crystal; symmetry; case; experiment; functional; remark; result
Mg5 Ni2 Sr1; C2/m, #12; -; -; SCAN+rVV10; -; DOS within ~0.4 eV of E_F 0.532 states/eV per atom
SnSi2Ge3; P21; Bi substituting for Sn, 1 in 4; -; DFT (r2SCAN); -; "lattice parameter a 5.795 Å; lattice parameter b 5.779 Å; unit cell dimension c 8.990 Å; mean distance between the dopant and its 4 nearest neighbours 2.741 Å; atomic volume change ΔΩ/Ω_0 1.244 %"
Sn1 Zr2 (101); I4/mcm, #140; thickness t = 6.6 Å; -; hybrid DFT (HSE06); doubtful: it includes the strain energy of another functional's geometry; surface energy γ 1.7 J/m^2
PdB11Si4; P1; close pair; -; DFT (r2SCAN); doubtful: the reference from which the result counts may be unsound; E_int of the pair (< 0 for attraction) -4.506 eV
Fe3 Hf2 Sn1; P63/mmc, #194; neutral hafnium vacancy, 36-atom supercell, elemental reference states; -; DFT (r2SCAN); -; defect formation enthalpy ΔH_f 3.1 eV
H2 Hf1 Se1; R-3m, #166; -; -; HISS; -; "calculated largest energy gap near the Fermi level 1.638 eV; calculated E_gap (HOMO-LUMO) 1.638 eV"
Cu1 Ga2 In1 O4; P-1, #2; -; -; DFT (PBEsol); doubtful: it relaxed to a cell whose proportions differ from the given one's by over 8%; DOS within ~0.4 eV of E_F 0.117 states/eV per atom
Co3 Fe5 Pd2 (101); P4/mmm, #123; thickness t = 8.1 Å; -; DFT (PBEsol); -; net magnetic moment μ 2.0 μB/atom
Ag5Al; -; (10-10) film, about 9 Å thick ({11-20} on the underlying hexagonal axes), with Au for the outermost Ag; -; DFT (PBEsol); -; "mean nearest-neighbour (NN) spacing 2.681 Å; thickness between the outermost atoms 6.954 Å; shortest interatomic distance between a substituted site and the remainder of the film 2.591 Å"
Al5 As5 In1 P1; Cm, #8; -; -; DFT (r2SCAN); -; "lattice parameter a 17.60 Å; lattice parameter b 4.042 Å; unit cell dimension c 8.072 Å; ρ 3.894 g/cm³; mean nearest-neighbour (NN) spacing 2.440 Å; ∠(a, c) of the conventional cell 103.3 °"
Al1 La3 O1 (100); Cmcm, #63; thickness t = 3.8 Å; -; DFT (PBEsol); -; WF 2.4 eV
As1 Ga1 In3 Sb3; Pm, #6; -; -; DFT (r2SCAN); -; mean atomic volume 32 A^3/atom
Ba1 Ge2 Sr1; Pmc21, #26; lanthanum dopant on a barium site, site fraction 1/8; -; HSEsol; -; DOS within ~0.4 eV of E_F 0.351 states/eV per atom
Cu1 Ge1 Ti1; I4/mmm, #139; gallium dopant on a germanium site, site fraction 1/18; -; hybrid DFT (HSE06); -; DOS within ~0.4 eV of E_F 0.300 states/eV per atom
As1 S4 Ti1; P2/m, #10; two-dimensional structure, 2-layer slab; -; rev-vdW-DF2; -; WF 6.3 eV
Mg1 Ni1 Si1 (110); Pnma, #62; thickness t = 10.1 Å; -; DFT-LDA; doubtful: it includes the strain energy of another functional's geometry; surface energy γ 1.9 J/m^2
As1 P3 Sb2; Cm, #8; -; -; r2SCAN+D3(BJ); -; energy of mixing ΔE_mix (reference states: AsP5 and AsSb5, both in space group Cm) 59.81 meV/atom
TiIrRhAl; Imm2; -; -; DFT (r2SCAN); -; "lattice parameter a 4.121 Å; lattice parameter b 4.123 Å; unit cell dimension c 6.653 Å; ρ 10.87 g/cm³; mean nearest-neighbour (NN) spacing 2.648 Å; mean separation ⟨d⟩ between iridium and its 12 closest neighbors 2.737 Å"
Ag2 Ba1 S2 Se2 Sn1 (100); C2, #5; thickness t = 12.3 Å; -; mBEEF; doubtful: it includes the strain energy of another functional's geometry; surface energy γ 0.2 J/m^2
SrCu2O2; I41/amd; -; optical gap = 3.3 eV (tetragonal, direct, approximate); PBE0; -; "calculated largest energy gap near the Fermi level 3.932 eV; calculated E_gap (HOMO-LUMO) 3.932 eV"
Cu2 Se3 Sn1 Te1 Zn1; Cm, #8; -; -; DFT-LDA; -; DOS within ~0.4 eV of E_F 0.188 states/eV per atom
Cu6 Ge2 Y1; P4/mmm, #123; lead dopant on a germanium site, site fraction 1/8; -; PET-OMat-S (machine-learned potential); -; substitution energy 1.7 eV
Al2 Co1 Ti1 (11-20); R-3m, #166; thickness t = 8.3 Å; -; r2SCAN+rVV10; -; WF 3.8 eV
Co3 Pd1; I4/mmm, #139; -; -; vdW-DF2; -; "DOS within ~0.4 eV of E_F 1.058 states/eV per atom; spin polarization around the Fermi energy -74.07 %; largest local magnetic moment (spin contribution) 1.759 μB"
Mg2 Si1 (311); Fm-3m, #225; thickness t = 11.4 Å; bulk Mg2 Si1 (Fm-3m): smallest direct gap = 2.17 eV (roughly, at 77 K, by reflectivity); HSE12s; -; calculated smallest direct gap 0.365 eV
CsRhSe2; R3m; (11-20) surface, 7.8 Å film; -; MS-PBEl; doubtful: it includes the strain energy of another functional's geometry; surface energy γ 0.3 J/m^2
Ca1 La3 Se4; Pm-3m, #221; neutral selenium vacancy (next to 6 La), 32-atom supercell, elemental reference states; -; DFT (r2SCAN); -; defect formation enthalpy ΔH_f 5.0 eV
MgY3Ag4; P4/mmm; Cu substituting for Ag, 1 in 16; -; DFT (r2SCAN); -; substitution energy 0.3 eV
Mn1 Pd1 Te4; P2/m, #10; -; -; DFT (PBEsol); -; mean atomic volume 24 A^3/atom
N2 Sc3 Sn1; P63/mmc, #194; phosphorus dopant on a nitrogen site, site fraction 1/12; -; SevenNet-l3i5 (machine-learned potential); -; substitution energy 1.2 eV
Ag1 Mg1 Pd1 Pt1; Pmmm, #47; -; -; HISS; -; DOS within ~0.4 eV of E_F 0.252 states/eV per atom
Bi2 Pd4 Sr1; -; (001)-cut slab, about 11 Å thick, orientation given in the ordered crystal's axes, with arsenic in place of the outermost bismuth; -; hybrid DFT (HSE06); -; calculated band gap E_g 0.0 eV